Task: estimate the DFT (r2SCAN) result for Cr substituting for Sn in ilmenite-type MnSnO3 (R-3) (1 in 8).
Answer: net spin magnetisation per cell 2 μ_B and highest spin moment of any atom 4.157 μ_B

Q: What does DFT (PBEsol) give for SrPd4Pt (Cmmm)?
A: The average distance d_avg from Pd to the 6 nearest atoms is 2.679 angstrom.

Q: What does SevenNet-l3i5 (machine-learned potential) give for neutral Sb on the Se site (SbSe) (3-fold site) in a sheet of antimony selenide (in the selenium-rich limit, using a cell of 35 atoms)?
A: The formation enthalpy is 1.42 eV.

Task: estimate the PBE+D3(BJ) result for ordered In0.25Ga0.75Se (Cm).
Answer: hole effective mass mh* harmonically averaged over directions 0.173 m₀

When AgGa0.5In0.5Se2 (alloy, I-42d) is measured, the band gap is 1.4 eV (optical transmission edge).
Q: What does r2SCAN0 give for Ag2InGaSe4 (I-4)?
A: The calculated Eg is 1.91 eV.

Task: estimate the SCAN result for a nanosheet of Ge2CO2 (I-4m2) (2 monolayers).
Answer: EA 5.73 eV

Task: estimate the WC result for Ag incorporated on the Pd sublattice (AgPd) in HfPdAl (F-43m) (25% Ag substitution) (remark: doubtful).
Answer: average DOS within approximately ±0.4 eV of the Fermi level 0.945 states/eV per atom

Task: estimate the EAM (force field) result for the (11-20) CoAg surface (R-3m) (9.5 Å thick).
Answer: surface energy σ 1.30 J/m²

Task: estimate the DFT (PBE) result for a (001)-oriented film of nickel germanide (around 12 angstroms thick, outermost germanium swapped out for aluminum).
Answer: workfunction 3.93 eV

Q: What does DFT (r2SCAN) give for zirconium disulfide (Pca21)?
A: The electron band mass is 1.03 m₀.

Q: What does PBE+D3(BJ) give for Sn3S5Se (R3)?
A: The calculated minimum direct band gap is 1.291 eV.

Q: What does DFT (LDA) give for the (010) ordered Sb2S1.5Te1.5 surface (C2/m) (6.1 Å thick) (remark: doubtful)?
A: The workfunction is 4.82 eV.

Task: estimate the DFT (PBE) result for Zr2CN (P4/mmm).
Answer: average DOS within approximately ±0.4 eV of the Fermi level 0.235 states/eV per atom

Q: What does DFT (LDA) give for the (110) zinc-blende aluminum phosphide surface (9.6 Å thick)?
A: The ionization potential (IP) is 5.86 eV.

Task: estimate the DFT (r2SCAN) result for Al substituting for Ga in Ag3Ga (Pm-3m) (1 in 8).
Answer: length of lattice vector a 4.075 angstrom, mean distance between the dopant and its 12 nearest neighbours 2.868 angstrom and relative change in volume per atom -0.288 %

Q: What does DFT (r2SCAN) give for Zn incorporated on the Al sublattice (ZnAl) (site 2 of 2) in lanthanum aluminate (Cmcm) (substitution level 1/6)?
A: The length of lattice vector a is 12.38 angstrom, the length of lattice vector b is 7.053 angstrom, the lattice constant c is 10.19 angstrom, the mean distance between the dopant and its 4 nearest neighbours is 1.905 angstrom and the relative change in volume per atom is 0.410 %.

In the lab, La2Ti2O7 (monoclinic perovskite, P21) shows a band gap of 3.8 eV.
Q: What does vdW-DF give for La2Ti2O7 (Cmc21)?
A: The calculated largest gap near EF is 2.862 eV and the calculated energy separation between the highest filled and lowest empty states is 2.862 eV.

Q: What does DFT (PBE) give for the (11-20) ScTe2Sb3Se surface (R3m) (8.3 Å thick)?
A: The EA is 4.18 eV.

When ZnSnAs2 (I-42d) is measured, the volume is 25.04 Å³/atom (diffraction).
Q: What does DFT (PBE) give for zinc tin arsenide (P3m1)?
A: The average volume per atom is 26.3 Å³/atom.

Q: What does DFT (LDA) give for a nanosheet of BiSbSeTe2 (R3m) (1-layer) (remark: doubtful)?
A: The ionization potential (IP) is 5.39 eV.

Task: estimate the rSCAN result for 4H-Ge (P63/mmc).
Answer: calculated Eg 0.26 eV

Q: What does HSE06@PBE give for a nanosheet of arsenic telluride?
A: The calculated largest gap near EF is 1.950 eV and the calculated energy separation between the highest filled and lowest empty states is 1.950 eV.

Task: estimate the PET-MAD-S 1.6 (machine-learned potential) result for NbMoW (P-3m1).
Answer: energy of mixing ΔE_mix (reference states: NbMo2 and NbW2, both in space group P-3m1) 4.993 meV per atom

Q: What does DFT (PBEsol) give for MgZnNF (P-6m2)?
A: The average volume per atom is 11.9 Å³/atom.